{"formula": "cubic cesium silver indium chloride", "lab value": "highest zone-centre phonon 298 cm⁻¹ (powder, Raman spectroscopy)", "xc": "PBEsol", "remark": "without LO-TO splitting", "top zone-centre optical mode [cm-1]": 276}
{"formula": "CsRbMgH₄", "sg": "#63", "xc": "PBEsol", "K_0 [GPa]": 19}